Simulation summary

hexagonal WC(10-11) deposited on cubic AgSbF6(110) was studied in r2SCAN+rVV10, where its minimum distance across the interface d_min equals 1.96 angstrom and its interfacial dipole shift equals -2.03 eV. Within HSE06 with r2SCAN's spin-orbit shift, a GaS/BiOBr heterobilayer is found to have a theoretical bandgap of BiOBr of 3.08 eV and a theoretical bandgap of GaS of 3.30 eV. delafossite PtCoO2(01-12) deposited on sulvanite-type Cu3TaTe4(100), fit 2 was studied in r2SCAN+rVV10 (remark: this method failed a lab check: work of separation), where its work of separation equals 0.745 J m⁻². SrZnO2 (Pnma) was studied in HSE06, where its theoretical energy band gap equals 3.85 eV. When SrZnO2 (Pnma) is measured, the band gap is 3.95 eV (nanostructure, optical absorption edge). Within r2SCAN+rVV10 with HSE06 band edges, the antifluorite K2Te(111)/hexagonal BN(0001) interface is found to have a band offset VBM(K2Te) − VBM(BN) of 2.64 eV and a band offset CBM(K2Te) − CBM(BN) of -0.0961 eV. Ge(001) contacted by HfGe2 was studied in r2SCAN with HSE06 band edges, where its Schottky barrier Φn equals 0.599 eV and its Schottky barrier Φp equals 0.0533 eV. P-43m Cu3VS4(110) on C2/m Zn2V2O7(021) was studied in r2SCAN+rVV10, where its minimum distance across the interface d_min equals 1.86 angstrom and its interfacial dipole shift equals -0.908 eV. orthorhombic Fe3C(110) deposited on trigonal CaMg2As2(10-11) was studied in r2SCAN+rVV10, where its minimum distance across the interface d_min equals 2.33 angstrom and its interfacial dipole shift equals 1.50 eV. hexagonal SrPd5(10-10) deposited on rock-salt MgO(100) was studied in r2SCAN+rVV10 (remark: this method failed a lab check: work of separation), where its work of separation equals 0.882 J m⁻². a HfSSe/PtS2 heterobilayer was studied in r2SCAN+rVV10 with HSE06 band edges (remark: this method failed a lab check: barrier for holes), where its band offset VBM(PtS2) − VBM(HfSSe) equals -0.690 eV. InAs/In0.75Al0.0625Ga0.1875As on InAs(001) was studied in HSE06+SOC, where its band offset CBM(In0.75Al0.0625Ga0.1875As) − CBM(InAs) equals 0.0873 eV, its band offset VBM(InAs) − VBM(In0.75Al0.0625Ga0.1875As) equals -0.0431 eV, its theoretical bandgap of InAs equals 0.300 eV and its theoretical bandgap of In0.75Al0.0625Ga0.1875As equals 0.344 eV. PtS2 on MoTeSe was studied in r2SCAN+rVV10 with HSE06 band edges, where its band offset CBM(PtS2) − CBM(MoTeSe) equals -0.0797 eV. Si(111) contacted by Ni3Si was studied in r2SCAN with HSE06 band edges, where its Schottky barrier Φn equals 0.601 eV and its Schottky barrier Φp equals 0.518 eV. Within r²SCAN, Y3GaO6 (Cmc2_1, no. 36) is found to have a magnetic moment of 0.00 Bohr magnetons per atom. Within r2SCAN+rVV10, orthorhombic VB(001) deposited on tetragonal NbPd3(001) is found to have a work of separation of 4.95 J m⁻², a minimum distance across the interface d_min of 2.19 angstrom and a ΔΦ (VB relative to NbPd3) of -0.672 eV. Fm-3m Cu(100) on P4/nmm SnO(001) was studied in r2SCAN+rVV10 with HSE06 band edges (remark: this method failed a lab check: a barrier's change between two metals on one substrate), where its Schottky barrier Φn equals -0.181 eV and its Schottky barrier Φp equals 0.423 eV.